First-principles data

Calculations on Tl2MnBr2Cl4 (No. 139) with HSE06 yield a magnetic moment per atom of 0.33 μ_B/atom.

Calculations on GdSi (No. 62) with PBEsol yield a magnetic moment per atom of 3.63 μ_B/atom. When GdSi (Pnma) is measured, the saturation moment per atom is 3.65 μB (single crystal, in a saturating field, 4.2 K, pulsed-field magnetization up to 40 T).